HISS run on Au3CoNi2O6 (C2/m) (remark: not the ground state) finished: magnetic moment = 0.34 Bohr magnetons per atom
HSEsol run on marcasite FeS2 (Pnnm) finished: theoretical electronic band gap = 2.24 eV
PET-OMat-S (machine-learned potential) run on zinc-blende indium antimonide, uniaxial strain ε = +1.2% along [001] finished: direction-averaged lattice contribution to the thermal conductivity at 300 K = 11.02 W/m-K, lattice thermal conductivity perpendicular to the c axis at 300 K = 10.79 W/m-K, lattice contribution to the c-axis thermal conductivity at 300 K = 11.47 W/m-K, orientation-averaged phonon thermal conductivity at 300 K for isotopically pure material = 11.07 W/m-K; vs experiment: unstrained InSb (F-43m): thermal conductivity = 16 W/(m K) (300 K, lattice part), thermal conductivity = 0.166 W/(cm K) (300 K, lattice part); unstrained InSb (zincblende, F-43m): thermal conductivity = 18 W/(m K) (298 K)
SevenNet-0 (machine-learned potential) run on tetragonal GaRuMg (I4mm, No. 107) finished: heat of formation = -0.31 eV atom⁻¹
rVV10 run on trigonal HfSeTe (P-3m1, No. 164) finished: mean atomic volume = 28.4 A^3/atom
PBEsol run on trigonal AlGa2As3 (P3m1, No. 156), at 2 GPa (remark: without LO-TO splitting) finished: highest optical phonon frequency at Γ = 375 1/cm
r2SCAN run on rhombohedral Al7P3As2Sb2 (R3m, No. 160) finished: electron effective mass = 0.34 m0
r²SCAN+rVV10 run on Sn2CrMoS8 (P3m1) (remark: not the ground state; doubtful: two programs disagree under rVV10) finished: average nearest-neighbor distance = 2.495 Å, Cr-site bond length averaged over the 6 nearest neighbours = 2.410 Å
r2SCAN run on tetragonal dihafnium silicide (I4/mcm, No. 140), uniaxial strain ε = +2% along [110] finished: mean atomic volume = 18.7 A^3/atom
SCC-DFTB (tight binding) run on hexagonal diamond silicon, under +1.5% shear between [1-100] and [0001] finished: energy relative to the unstrained structure = 0.763 meV atom⁻¹, shear component of the stress tensor = 0.801 GPa
PET-OMat-S (machine-learned potential) run on hexagonal Ni5Ta (P-62m, No. 189) finished: heat of formation = -0.21 eV atom⁻¹
WC run on Ru5Ni (P-6m2) finished: near-Fermi-level density of states (DOS, window half-width ≈ 0.2 eV) = 0.980 states/eV per atom
LDA run on cubic PtV3N (Pm-3m, No. 221) finished: K0 = 286 GPa
r²SCAN+SOC run on beta-antimony tetroxide (C2/c, No. 15) finished: theoretical lowest direct band-gap energy E_dir = 2.899 eV; vs experiment: SbO2 (Pna21): band gap = 3.26 eV (powder, UV-vis absorption at room temperature)
AM05 run on tetragonal SbSO (I4/mmm, No. 139) finished: minimum optical phonon frequency ω_min at the Γ point (imaginary modes negative) = 40.36 1/cm
MN15 run on CdPt3O6 (Cmmm) finished: theoretical lowest direct band-gap energy E_dir = 3.166 eV
r2SCAN run on tetragonal CoRh5 (P4/mmm, No. 123), at 1.5 GPa (remark: doubtful) finished: magnetic moment = 0.00 Bohr magnetons per atom
r²SCAN+SOC run on tetragonal Al7AgCa2 (P4mm, No. 99) finished: theoretical electronic band gap = 0.00 eV
r2SCAN run on BaY (Cmmm) finished: heat of formation = 0.31 eV atom⁻¹
HSE06 run on monoclinic GaHg2CuTe4 (Cm, No. 8), fixed CuHg2InTe4 cell finished: theoretical lowest direct band-gap energy E_dir = 0.177 eV
EAM (force field) run on orthorhombic PtTa (Cmcm, No. 63), biaxially strained by -3% in the (010) plane (remark: without LO-TO splitting) finished: highest optical phonon frequency at Γ = 152 1/cm
PET-OMat-S+D3(BJ) (machine-learned potential) run on rhombohedral Zn3Cd2S2Te3 (R3m, No. 160), +2.4% biaxial strain in (0001), no Poisson relaxation (remark: without LO-TO splitting) finished: highest optical phonon frequency at Γ = 298 1/cm
LDA run on CdGeBi2 (I-42d) finished: minimum optical phonon frequency ω_min at the Γ point (imaginary modes negative) = 15.91 1/cm
PBEsol+DMFT run on VPt3 (Pm-3m), +2% uniaxial strain along [111] finished: highest long-lived on-site d-electron moment in the paramagnetic (PM) phase = 1.377 μB, max. instantaneous d moment = 2.231 μB, mass enhancement factor = 2.115
PBEsol run on VAuGa2 (P4/mmm) finished: heat of formation = -0.14 eV atom⁻¹
PBEsol run on monoclinic HgAg2SiSe3Te (Cm, No. 8) finished: heat of formation = -0.18 eV atom⁻¹
r²SCAN+rVV10 run on cubic CoAuP (F-43m, No. 216) finished: near-Fermi-level density of states (DOS, window half-width ≈ 0.2 eV) = 0.382 states/eV per atom, Fermi velocity averaged over the Fermi surface = 6.914 10⁵ m/s, spin polarization P close to the Fermi level = 10.36 %, maximum spin magnetic moment on a single atom = 1.550 μB
r2SCAN run on tetragonal GaFrO2 (I-42d, No. 122), biaxially strained by -2.4% in the (001) plane finished: unit cell dimension a = 5.822 Å, c lattice constant = 8.624 Å, mass per unit volume = 7.380 g cm⁻³, average nearest-neighbor distance = 2.169 Å, shortest Ga–neighbor distance in the first coordination shell = 1.841 Å, maximum first-shell Ga–neighbour separation r_max = 1.841 Å
PBEsol run on cubic Ca2SiGeO6 (Fm-3m, No. 225) finished: K0 = 211 GPa
LDA run on cubic hafnium oxide (Pa-3, No. 205) finished: highest Γ-point phonon frequency of the simulation cell = 711.2 1/cm
PBEsol run on rhombohedral AlGaIn2P4 (R3m, No. 160) (remark: without LO-TO splitting) finished: highest optical phonon frequency at Γ = 437 1/cm
HSE06 run on triclinic Ga4In2NP4As (P1, No. 1), biaxially strained by +0.5% in the (100) plane finished: mean atomic volume = 20.7 A^3/atom